We ran DFT (PBEsol) on collapsed tetragonal Ca122 (I4/mmm, no. 139) ((110)-plane biaxial strain: -2.4%) and found that its electronic density of states near the Fermi level (within about 0.2 eV) is 0.484 states/eV per atom, its energy relative to the unstrained structure is 13.41 meV/atom and its ⟨σ_∥⟩ (tension positive) is -5.854 GPa.
When Sc2ReO5 (P4/n, no. 85) is calculated with DFT (PBEsol) (remark: without LO-TO splitting), the maximum zone-center phonon frequency (no LO-TO splitting) is 806 cm-1.
When a freestanding sheet of WMoS4 (in-plane uniaxial ε = +1.5%, ⊥ shortest lattice translation, other dimensions kept constant) is calculated with HSE06 hybrid DFT, the calculated min. direct gap is 2.117 eV.
We ran HSE06 hybrid DFT on Pb2SnTiO6 (Pmm2) (on the lattice of Ba2SnTiO6) and found that its calculated min. direct gap is 3.060 eV.
Experiment gives CuSe (P63/mmc) a = 3.939, c = 17.25 Å (α, klockmannite, sub-cell, X-ray diffraction) and a density of 5.99 g/cm³ (klockmannite, natural mineral). We ran DFT (PBE) on klockmannite copper(II) selenide (P63/mmc, no. 194) (initial space group P63/mmc) and found that its cell parameter a is 4.039 Å, its length of lattice vector c is 17.57 Å, its volumetric mass density is 5.720 g cm⁻³, its mean nearest-neighbour distance is 2.396 Å and its d_min(Cu–any atom) is 2.332 Å.
We ran PET-OMat-S (machine-learned potential) on YGaAlN3 (P3m1, no. 156) and found that its lowest zone-centre optic mode frequency (negative when imaginary) is 54.24 cm-1.
We ran DFT (PBEsol) on Hf2SnSiO8 (I-4m2, no. 119) (remark: doubtful) and found that its reciprocal of the direction-averaged inverse hole effective mass is 3.811 m0.
We ran r²SCAN+rVV10 on HfGeTa2O8 (Pmm2, no. 25) and found that its effective mass of electrons is 0.83 m0.
We ran DFT (PBE) on Li2PdIn (F-43m, no. 216) and found that its electronic density of states near the Fermi level (within about 0.2 eV) is 0.365 states/eV per atom and its average band velocity magnitude at E_F is 9.006 10⁵ m/s.
Measurements on MoP (hexagonal WC-type, P-6m2) find a Debye temperature of 573 K (single crystal, calorimetric, specific heat). When MoP (I41md) is calculated with PET-OMAD-S (machine-learned potential) (remark: doubtful: differences from other cells or methods may come from unequal k-meshes, smearings or other settings), the stiffness matrix element C44 is 85.62 GPa, the isotropic Poisson ratio (VRH) is 0.320, the longitudinal wave velocity of the polycrystalline aggregate is 6.760 km s⁻¹, the transverse elastic wave velocity in the polycrystal is 3.475 km s⁻¹ and the Debye temperature (elastic) is 479.0 K.
When CaCuOSe (Pmmm, no. 47) is calculated with DFT-LDA, the formation enthalpy is -1.2 eV/atom.
We ran HSE06 hybrid DFT on tetragonal PbTiO3 (P4mm) (+1.6% uniaxial strain along [110]) and found that its calculated min. direct gap is 3.315 eV.
We ran DFT-LDA on PbSnO2 (Pma2) (-1% biaxial strain in the (001) plane) and found that its calculated VBM–CBM gap is 1.2 eV.
We ran PET-OMat-S (machine-learned potential) on β-manganese monoboride (uniaxially strained by +1% along [100]) and found that its energy relative to the unstrained structure is 0.792 meV/atom and its axial stress under uniaxial loading (tensile positive) is 2.999 GPa.
We ran DFT (PBE) on CrMoNi6 (Pmm2, no. 25) and found that its electronic density of states near the Fermi level (within about 0.2 eV) is 1.069 states/eV per atom, its DOS spin polarization near E_F is 24.68 % and its maximum atom-resolved spin moment is 1.777 μ_B.
When Y2InN3 (P-3m1, no. 164) (using the Sc2InN3 cell parameters) is calculated with DFT (PBE) (remark: without LO-TO splitting), the maximum zone-center phonon frequency (no LO-TO splitting) is 659 cm-1.